Computed values

ScZr4TiGe4 (space group #83) / r²SCAN / atomic volume: 19.0 Å³/atom
LuMn2Al5 (space group #139) / r²SCAN / atomic volume: 16.0 Å³/atom
ScCu7O12 (space group #204), +1.5% biaxial strain in the (110) plane / PBEsol / atomic volume: 9.5 Å³/atom
WAu4 (space group I4/m), +2% uniaxial strain along [100] / PBEsol / atomic volume: 16.8 Å³/atom
CeZnGe (space group #194) / r²SCAN (remark: doubtful) / atomic volume: 22.3 Å³/atom
2H-TaS2 (space group P63/mmc) / HSE06+D3(BJ) / atomic volume: 18.4 Å³/atom; vs experimental value: volume = 19.18 Å³/atom (diffraction)
VRh8 (space group #139) / GFN1-xTB (tight binding) / atomic volume: 13.4 Å³/atom
CaIrO3-type magnesium metagermanate, +0.5% biaxial strain in the (001) plane / PBEsol / atomic volume: 9.3 Å³/atom; vs experimental value: unstrained MgGeO3 (C2/c): volume = 10.88 Å³/atom (293 K, diffraction)
Lu4BiSbS4 (space group #123) / PBEsol / atomic volume: 24.7 Å³/atom
InPt5Pd2 (space group #139) / r²SCAN / atomic volume: 15.6 Å³/atom
Li4UO5 (space group #87), +0.75% biaxial strain in the (001) plane / r²SCAN / atomic volume: 10.0 Å³/atom
Nb2Cu (space group I4/mcm) / PBEsol / atomic volume: 15.6 Å³/atom
CsZnBi (space group #129) / LDA / atomic volume: 32.7 Å³/atom
C14 TaCo2 (space group P63/mmc), +3% uniaxial strain along [11-20] / SevenNet-l3i5 (machine-learned potential) / atomic volume: 12.8 Å³/atom; vs experimental value: unstrained TaCo2 (Fd-3m): volume = 12.59 Å³/atom (diffraction)
C7H5NO5 (space group #2) / rVV10 / atomic volume: 9.6 Å³/atom; vs experimental value: volume = 9.91 Å³/atom (120 K, diffraction)
HfW3Se5Te3 (space group #156) / LDA / atomic volume: 21.9 Å³/atom
Y2Co5As2 (space group #123) / r²SCAN (remark: doubtful) / atomic volume: 15.4 Å³/atom
Sn2Cd4Se3Te3 (space group #8) / r²SCAN / atomic volume: 32.8 Å³/atom
Nb2Hf2S7Te (space group Pm) / HSE06+D3(BJ) / atomic volume: 20.5 Å³/atom
MgS (space group P3m1) / PET-OMat-S+D3(BJ) (machine-learned potential) / atomic volume: 22.2 Å³/atom; vs experimental value: MgS (Fm-3m): volume = 17.61 Å³/atom (diffraction)
aluminum diboride (space group #191), +2% uniaxial strain along [1-100] / PBEsol / atomic volume: 8.6 Å³/atom
CdPb2Br6 (space group R-3m) / r²SCAN+rVV10 / atomic volume: 32.7 Å³/atom
double perovskite LiLa2TaO6 / r²SCAN / atomic volume: 12.9 Å³/atom
lutetium polonide (space group #166) / TM / atomic volume: 29.5 Å³/atom; vs experimental value: LuPo (Fm-3m): volume = 29.20 Å³/atom (diffraction)
Zr3Ta5Si8 (space group #6) / PET-MAD-S 1.6 (machine-learned potential) / atomic volume: 15.9 Å³/atom
Mg2Zn4Se5Te (space group #8), -1% biaxial strain in the (100) plane / PBEsol / atomic volume: 24.2 Å³/atom
YB2C2 (space group #127) / PBEsol / atomic volume: 10.0 Å³/atom
cubic CaSiO3 perovskite (space group Pm-3m), -2.25% biaxial strain in the (001) plane / r²SCAN / atomic volume: 8.9 Å³/atom; vs experimental value: unstrained CaSiO3 (P-1): volume = 13.36 Å³/atom (diffraction)
In2GaP3 (space group #71) / PBEsol / atomic volume: 19.1 Å³/atom
Pt7Al (space group #225), at 2 GPa / LDA / atomic volume: 14.5 Å³/atom
COTe (space group #160) / PBEsol+D3 / atomic volume: 24.8 Å³/atom
BeMg4Te5 (space group #82) / r²SCAN / atomic volume: 31.2 Å³/atom